Lattice constant a: calculated and measured

KLiTe (P4/nmm)
- calculated, DFT-HSE06: 4.826 Å
- calculated, DFT-r2SCAN: 4.837 Å
- calculated, DFT-PBEsol: 4.775 Å
- calculated, DFT-PBE: 4.843 Å
- lab: 4.839 Å (diffraction)

RbAu (Pm-3m)
- calculated, DFT-r2SCAN: 4.099 Å
- calculated, DFT-PBE: 4.196 Å
- calculated, DFT-PBEsol: 4.029 Å
- lab: 4.107 Å (diffraction)
- lab: 4.093 Å (CsCl type)
- lab: 4.105 Å (CsCl type)

NpOS (P4/nmm)
- calculated, DFT-PBEsol: 3.742 Å
- lab: 3.825 Å (PbFCl type)
- lab: 3.815 Å (PbFCl type)

scheelite-type AgIO4
- calculated, DFT-PBEsol: 5.285 Å
- lab: 5.37 Å (scheelite type)
- lab: 5.374 Å (tetragonal)
- lab: 5.381 Å (tetragonal)

CeAg2Si2 (I4/mmm)
- calculated, DFT-PBEsol: 4.174 Å
- lab: 4.247 Å (diffraction)

α-NaAsF6
- calculated, DFT-PBEsol: 5.297 Å
- lab: 5.336 Å (powder XRD)

KSn4P3O12 (R3c)
- calculated, DFT-r2SCAN: 9.796 Å
- calculated, DFT-PBE: 10.1 Å
- lab: 9.734 Å (293 K, diffraction)
- lab: 9.712 Å (X-ray diffraction)

KYbO2 (R-3m)
- calculated, DFT-HSE06: 3.372 Å
- lab: 3.397 Å (10 K, synchrotron powder X-ray diffraction)
- lab: 3.4 Å (tabulated as the in-plane octahedron edge)